Computed values

Crystal; Space group; Case; Method; Remark; Result; lab value
GaAlNSb; Pm, No. 6; -; r2SCAN; -; "density of states within about 0.4 eV of the Fermi level 0.163 states/eV per atom; energy relative to the Pmc21 order 24.96 meV/atom"; -
Fe4Ir2GaSn; P-4m2, No. 115; -; PBEsol; -; magnetic moment 1.27 μB/atom; -
Hf3Co2Ru2Si5; Pmm2, No. 25; -; r2SCAN; -; "density 8.624 g/cm³; mean distance to the nearest neighbour 2.385 Å; lattice constant a 4.059 Å; lattice constant b 7.920 Å; lattice constant c 5.965 Å; mean distance from the Ru site to its 8 nearest neighbours 2.603 Å"; -
CoNi2Pt3Al6; Pm, No. 6; using the CoNi2Cu3Al6 cell parameters; r2SCAN+rVV10; -; magnetic moment 0.09 μB/atom; -
Ta5VPt2; P-4m2; no spin; LDA; -; density of states within about 0.4 eV of the Fermi level 1.049 states/eV per atom; -
AgCu2O4; P-1; P-1 order with 50% unlike pairs; MACE-MPA-0 (machine-learned potential); doubtful: it relaxed to a cell whose proportions differ from the given one's by over 8%; energy relative to the P-1 order with 67% unlike pairs 29.73 meV/atom; -
PbSnCd2Se4; R3m, No. 160; using the PbSnZn2Se4 cell parameters; PBEsol; -; density of states within about 0.2 eV of the Fermi level 0.070 states/eV per atom; -
Ba2Sr2Zn; I4/mmm, No. 139; -; PET-MAD-S 1.6 (machine-learned potential); -; "shear modulus (Hill average) 9.25 GPa; Young's modulus (Hill average) 22.89 GPa; elastic constant C11 31.76 GPa; elastic constant C12 3.56 GPa; elastic constant C13 9.49 GPa; elastic constant C33 22.54 GPa"; -
BP; P63/mmc, No. 194; +1.5% (0001) biaxial strain, out-of-plane dimension fixed; HLE17; -; hole mass (harmonic mean over directions) 0.563 m_e; -
C6H12N3OP; R3m, No. 160; under 8 GPa pressure; HSE12s; -; theoretical band gap 5.70 eV; -
VWB2; Amm2, No. 38; -; PBEsol; -; theoretical band gap 0.00 eV; -
Ta2Co2Al; P4/mbm, No. 127; biaxially strained by -1.5% in the (001) plane; PBEsol+DMFT; -; theoretical band gap 0.00 eV; -
Mg2SnCdSe4; C2/m, No. 12; using the Mg2SnZnSe4 cell parameters; HSE06; -; theoretical band gap 0.72 eV; -
Hf5Cd4Al; P4/mmm; +1.5% biaxial strain in the (001) plane; mBEEF; -; theoretical band gap 0.00 eV; -
Sn3Ge3Se5Te; P3m1, No. 156; -; PBEsol; -; "lattice constant a 4.093 Å; lattice constant c 20.36 Å; density 6.166 g/cm³; mean distance to the nearest neighbour 2.824 Å"; -
Ta8Si; I4/mmm, No. 139; -; PBEsol; without LO-TO splitting; highest zone-center phonon 305 cm-1; -
CsGdO2; P63/mmc, No. 194; biaxially strained by +4.5% in the (0001) plane; PBEsol; -; magnetic moment 1.75 μB/atom; -
Au2Cu3; R-3m, No. 166; -; PBEsol; -; density of states within about 0.2 eV of the Fermi level 0.303 states/eV per atom; -
Hf4PbC2Se; P-6m2; -; PET-OMat-S (machine-learned potential); -; "elastic constant C44 87.44 GPa; Poisson's ratio (Hill average) 0.244; longitudinal speed of sound in a polycrystal 4.482 km/s; transverse speed of sound in a polycrystal 2.606 km/s; elastic Debye temperature 334.0 K"; -
BiNiO3; R3c, No. 161; under uniaxial strain of -1% in the [0001] direction; GAM; -; volume 12.2 Å³/atom; -
C8H9FN2O3; P-1, No. 2; -; HSE06+D3; -; theoretical smallest direct gap 4.274 eV; -
UCu2Si2; P4/nmm; +3% biaxial strain in the (100) plane; PBEsol+SOC; -; magnetic moment 0.38 μB/atom; UCu2Si2 (I4/mmm): net moment = 0.35 μB/atom (at 2 K, by magnetisation measurements, on a single crystal)
CuAgB2Se4; I-4; +1.5% biaxial strain in the (001) plane; ωB97X; -; theoretical band gap 6.97 eV; -
hexagonal WSi2; P6222, No. 180; under uniaxial strain of -1.6% in the [1-100] direction; r2SCAN; -; volume 13.2 Å³/atom; unstrained WSi2 (I4/mmm): volume = 13.48 Å³/atom (diffraction)
Si-II; -; -; PBEsol; doubtful; extinction coefficient at 589 nm 5.716; -
Ti3Si4C7; R3m, No. 160; -; SevenNet-0 (machine-learned potential); -; lowest optical phonon at the zone centre (negative if imaginary) 45.21 cm⁻¹; -
Ti5Zn3; Cmmm, No. 65; -; PBEsol; -; formation energy -0.14 eV/atom; -
Ga2NAs; R3m, No. 160; biaxially strained by +1.6% in the (0001) plane; rSCAN; -; density of states within about 0.2 eV of the Fermi level 0.106 states/eV per atom; -
LiCoC4O4; P-43m, No. 215; -; PBEsol; -; volume 17.4 Å³/atom; -
CaFeSb2O6; R3, No. 146; -; LDA+U; -; magnetic moment 0.40 μB/atom; -
MgZrCoRh; P-42m, No. 111; -; LDA; doubtful: it includes the strain energy of another functional's geometry; formation energy -0.46 eV/atom; -
Ca2PbCl6; P-31m, No. 162; biaxially strained by -1.5% in the (0001) plane; PET-OMAD-S+D3(BJ) (machine-learned potential); -; "energy relative to the unstrained cell 1.748 meV/atom; mean in-plane stress, positive in tension -0.700 GPa"; -